| formula | space group | system | measured | functional | remark | result |
|---|---|---|---|---|---|---|
| NaMgAs | P4/nmm | - | - | r²SCANh | - | calculated largest energy gap near the Fermi level 2.112 eV; calculated highest occupied to lowest unoccupied eigenvalue gap 2.112 eV |
| orthorhombic CrSBr | Pmmn, No. 59 | - | ordered moment 3.09 μB (for Cr, at 1.8 K, by neutron diffraction, on a powder) | LDA+U | - | largest single-site spin moment (m$_{max}$) 2.862 μ_B |
| cubic Cu$_2$O(111) | Pn$\bar{3}$m, No. 224 | slab thickness = 4.9 Å | - | GGA-PBEsol | - | specific surface energy 0.92 J/m2 |
| Sn2GeSi | P3m1 | Sb substituting for Si (next to 4 Sn), 1 in 8 | - | r²SCAN | - | cell length a 4.317 Å; c 14.20 Å; average of the 4 shortest interatomic distances from the doping site 2.838 Å; relative change in mean atomic volume 2.292 % |
| trigonal W$_2$MoCrN$_4$ | P$\bar{3}$m1, No. 164 | sulfur atom occupying a nitrogen lattice site (next to 3 Cr and 3 W), 1-in-16 replacement | - | GGA-PBEsol | doubtful | density of states within about 0.4 eV of the Fermi energy 0.505 states/eV per atom |
| Cu | - | - | band gap 0 eV (a metal, no gap) | RPBE | - | calculated band gap 0.00 eV |
| Mg4ZnO5 | R-3m | Li substituting for Mg (site 2 of 2), 1 in 16 | - | GGA-PBEsol | - | substitution energy 3.37 eV |
| antifluorite Na$_2$O(111) | - | slab thickness = 9.6 Å | - | HSE06@PBE | - | E$_{vac}$ − E$_{VBM}$ 4.34 eV |
| SnSi2Ge3 | P3m1 | P substituting for Ge (next to 3 Si and 1 Sn), 16.7% P | - | GGA-PBE | doubtful: the average over energy may be far from the value at the Fermi level itself, and can even change the other way | density of states within about 0.4 eV of the Fermi energy 0.171 states/eV per atom |
| NiSi | Pmmn | (010) surface, 9.8 Å film | NiSi (Pnma): work function 4.84 eV (approximate value) | DFT-LDA | - | work function Φ 4.92 eV |
| tetragonal SrTiO$_3$ | P4/mmm, No. 123 | neutral strontium vacancy, 30-atom supercell at +1.5% (001) epitaxial strain | - | r²SCAN | - | largest single-site spin moment (m$_{max}$) 0.139 μ_B |
| trigonal Ti$_5$NbN$_6$ | P$\bar{3}$m1, No. 164 | hafnium atom occupying a niobium lattice site, 1-in-4 replacement | - | GGA-PBEsol | doubtful: two programs disagree under PBEsol | substitution energy -1.32 eV |
| rhombohedral AgLiCl$_2$(10$\bar{1}$0) | R$\bar{3}$m, No. 166 | slab thickness = 7.5 Å | - | r²SCAN | - | electron affinity 3.83 eV |
| wurtzite ZnSe(10$\bar{1}$0) | - | slab thickness = 13.8 Å | ZnSe (F-43m): surface energy 0.6 J/m² ((110) face, fracture energy, fracture experiments) | rev-vdW-DF2 | doubtful: it includes the strain energy of another functional's geometry | specific surface energy 0.44 J/m2 |
| As4P3I3 | Cm | - | - | PBE+D3(BJ) | doubtful: the gap is so narrow that the bands may be crossed or inverted | calculated direct band gap 0.050 eV |
| rhombohedral Sn$_2$Ge$_2$SSe$_3$ | R3m, No. 160 | neutral tin-on-sulfur antisite defect, 32-atom supercell, elemental reference states | - | GGA-PBEsol | doubtful: it includes the strain energy of another functional's geometry | defect formation energy 1.81 eV |
| In3AlP2As2 | Cm | (010) surface, 4.1 Å film | - | PET-OMAD-S (machine-learned potential) | - | specific surface energy 0.56 J/m2 |
| cubic Mg$_2$Ge | - | - | shear modulus 46.9 GPa (single crystal, isotropic average of measured single-crystal elastic constants), C11 117.9 GPa (sound velocities), C12 23 GPa (single crystal, 298 K, adiabatic), C44 47 GPa (single crystal, 298 K, adiabatic) | DFT-LDA | - | Hill-averaged shear modulus G$_H$ 47.94 GPa; VRH Young's modulus 112.8 GPa; elastic stiffness c11 122.4 GPa; elastic stiffness c12 25.80 GPa; elastic stiffness c44 47.69 GPa; Poisson's ratio (Hill) 0.176 |
| hexagonal InGa$_2$P$_3$ | P6$_3$mc, No. 186 | neutral gallium vacancy (site 1 of 2), 36-atom supercell, elemental reference states | - | GGA-PBEsol | - | defect formation energy 4.07 eV |
| trigonal NbMo$_2$ | P$\bar{3}$m1, No. 164 | - | - | SevenNet-0 (machine-learned potential) | - | wavenumber of the lowest-lying optical phonon at the Brillouin zone centre (negative if imaginary) 117.6 cm⁻¹ |
| hexagonal TlGaSeTe | P6$_3$mc, No. 186 | - | - | PBE+D3(BJ) | - | V/N 29.9 Å3/atom |
| orthorhombic LaAlRu | Imma, No. 74 | neutral aluminum-on-ruthenium antisite defect, biaxial ε$_∥$ = +2.25%, (001) plane in the ordered lattice's basis, cell size 24 atoms | - | GGA-PBEsol | - | density of states within about 0.4 eV of the Fermi energy 0.694 states/eV per atom |
| rhombohedral Si$_2$CGe | R3m, No. 160 | neutral oxygen at an interstitial site, periodic cell with 28 atoms | - | TPSS | - | density of states within about 0.4 eV of the Fermi energy 0.104 states/eV per atom |
| rhombohedral Ga$_2$AlInO$_6$ | R3, No. 146 | silicon atom occupying a gallium lattice site (site 2 of 2), 1-in-8 replacement | - | GGA-PBEsol | - | calculated largest energy gap near the Fermi level 2.465 eV; calculated highest occupied to lowest unoccupied eigenvalue gap 0.000 eV |
| rhombohedral In$_3$GaO$_6$ | R3, No. 146 | aluminum atom occupying a gallium lattice site, 1-in-4 replacement | - | MACE-MPA-0+D3(BJ) (machine-learned potential) | - | substitution energy -2.64 eV |
| ScSbSeTe$_2$ | - | lead atom occupying an antimony lattice site in a sheet, 1-in-7 replacement | - | GGA-PBEsol | doubtful | substitution energy -0.57 eV |
| trigonal GaAl$_5$P$_3$As$_3$ | P3m1, No. 156 | - | - | WC | - | calculated largest energy gap near the Fermi level 1.235 eV; calculated highest occupied to lowest unoccupied eigenvalue gap 1.235 eV |
| tetragonal K$_3$NbO$_8$ | I$\bar{4}$2m, No. 121 | - | a = 6.79, c = 7.88 Å (K3CrO8 type) | r²SCAN | - | cell length a 6.815 Å; c 7.752 Å |
| orthorhombic Au$_2$O$_3$(010) | Fdd2, No. 43 | slab thickness = 6.4 Å | - | GGA-PBEsol | - | E$_{vac}$ − E$_{VBM}$ 6.55 eV |
| orthorhombic Mo$_2$C | Pbcn, No. 60 | - | - | GGA-PBE | - | density of states within about 0.4 eV of the Fermi energy 0.581 states/eV per atom |
| trigonal MgCdS$_2$(11$\bar{2}$0) | P3m1, No. 156 | slab thickness = 8.2 Å | - | GGA-PBE | - | average nearest-neighbor distance 2.436 Å; slab thickness between the outermost nuclei 6.637 Å; separation of the closest pair of atoms 2.385 Å |
| orthorhombic W$_2$CuAl$_5$ | Cmmm, No. 65 | biaxially strained by +1.6% in the (110) plane | - | r²SCAN | - | density of states within about 0.4 eV of the Fermi energy 0.130 states/eV per atom |